At the HSEsol level, the orthorhombic ordered Hf0.75Ti0.25O2(001) surface [Immm] (film thickness 10.0 Å) shows a computed lowest direct band-gap energy E_dir of 3.262 eV.

According to PBE+D3(BJ), a neutral W-site vacancy (next to 6 Se) in trigonal ordered WSe1.5Te0.5 [P3m1] (simulation box of 24 atoms) has a mean outward relaxation of the nearest neighbours around the defect of -0.024 Å and a maximum atomic displacement in the host lattice of 0.045 Å.

According to DFT (PBE), the trigonal Ga2InAs3(11-20) surface [P3m1] (film thickness 6.3 Å) has an E_vac − E_VBM of 5.00 eV.

According to DFT (PBE), a (001)-oriented surface of monoclinic LuTaO4 (lutetium tantalate) [P2/c] (film thickness 7.9 Å) has a mean NN distance of 1.938 Å, a distance between the top and bottom atomic planes of the slab of 7.007 Å and a shortest interatomic distance of 1.834 Å.

According to DFT (PBEsol), the orthorhombic NiPtCoFe(110) surface [Pmm2] (film thickness 8.4 Å) has a surface energy per unit area of 2.11 J m⁻².

At the DFT (r2SCAN) level, the (11-20) surface of CaCdGeP2 [P63mc] (4.0 Å film) shows an E_vac − E_VBM of 4.53 eV.

According to DFT (PBEsol), P at the Se position (5-fold site) in orthorhombic MnThSe3 [Cmcm] (8.33% P doping) (remark: not the ground state) has a DOS near EF (about ±0.4 eV) of 0.396 states/eV per atom, a spin polarization around the Fermi energy of 24.13 %, a total magnetization of the cell of 17.16 μB and a max. atomic spin moment ms of 3.845 μB.

According to SevenNet-l3i5 (machine-learned potential), the tetragonal AgHf2(001) surface [I4/mmm] (film thickness 5.9 Å) has a surface energy per unit area of 2.05 J m⁻².

According to DFT (PBE), monoclinic Ni5Co2Fe [Pm] (remark: doubtful: it includes the strain energy of another functional's geometry) has a formation energy per atom of 0.00 eV atom⁻¹.

According to PBE+D3, monoclinic ordered MgSi0.5Ge0.5N2 [Pc] (remark: doubtful: it includes the strain energy of another functional's geometry) has an energy of mixing ΔE_mix (reference states: MgGeN2 and MgSiN2, both in space group Pna21) of 4.389 meV atom⁻¹.

According to PBE+D4, the tetragonal AgLi(001) surface [I41/amd] (film thickness 4.5 Å) (remark: doubtful: it includes the strain energy of another functional's geometry) has a surface energy per unit area of 0.92 J m⁻².

At the PET-MAD-S 1.6 (machine-learned potential) level, the (100) surface of HfO2 [P42/nmc] (10.8 Å film) shows a surface energy per unit area of 1.29 J m⁻².

At the PET-OMat-S+D3(BJ) (machine-learned potential) level, Mg4Zn4TeSe7 [Pm] shows an atomic volume of 25.0 Å³/atom.

At the PBEsol0 level, O at the F position in elpasolite-type InAgCs2F6 (16.7% O doping) (remark: doubtful) shows a computed largest Eg near the Fermi energy of 1.579 eV.

At the DFT (r2SCAN) level, a neutral Si-site vacancy (site 4 of 4) in monoclinic ordered Hf0.5Ti0.5IrSi2 [Pm] (32-atom cell, chemical potentials of the pure elements) shows an energy of formation of 0.02 eV.

At the DFT (LDA) level, C at the N position in trigonal MoTaN2 [P-3m1] (25% C doping) shows a DOS near EF (about ±0.4 eV) of 0.329 states/eV per atom.

At the DFT (PBE) level, monoclinic Ga2InScO6 [Cm] shows an energy of mixing ΔE_mix (reference states: InGaO3 and ScGaO3, both in space group C2/m) of 5.174 meV atom⁻¹.

According to DFT (r2SCAN), half-Heusler NiScSb has a unit-cell parameter a of 6.083 Å. When it is measured, a = 6.07 Å (X-ray diffraction).

According to r²SCAN+D3(BJ), a 2D sheet of tetragonal SnCuO2 [P4mm] (2L) (remark: doubtful) has an E_vac − EF of 5.37 eV.

According to MS2, a 2D sheet of 2H-cadmium iodide (2L) has an E_vac − E_VBM of 6.49 eV.

According to r²SCAN+rVV10, a 2D sheet of monoclinic GeSn2S3Se3 [Cm] (2L) has a hole effective mass (harmonic mean over directions) of 0.524 mₑ.

According to DFT (PBEsol), Sb at the Ti position in cubic TiSiO4 (titanium orthosilicate) [F-43m] (1/4 substitution) has a computed largest Eg near the Fermi energy of 2.029 eV and a computed energy separation between the highest filled and lowest empty states of 0.603 eV.

At the r²SCAN+D3(BJ) level, Te at the I position (site 2 of 2) in beta-bismuth monoiodide (1/12 substitution) (remark: doubtful: the moment doesn't fit the electron count, so bands are partly filled on this k-mesh) shows a total magnetization of the cell of 0.500 μB and a max. atomic spin moment ms of 0.173 μB.

At the DFT (PBEsol) level, the (110) surface of tetragonal LaVO4 [I41/amd] (7.9 Å film) shows a surface energy per unit area of 0.68 J m⁻².